Calculated properties

Within HSE06, Ag1 I2 Tl1 (I4/mcm) is found to have an atomic volume of 35 Å³/atom. Experiment gives Ag1 I2 Tl1 (I4/mcm) a volume of 33.30 Å³/atom (diffraction).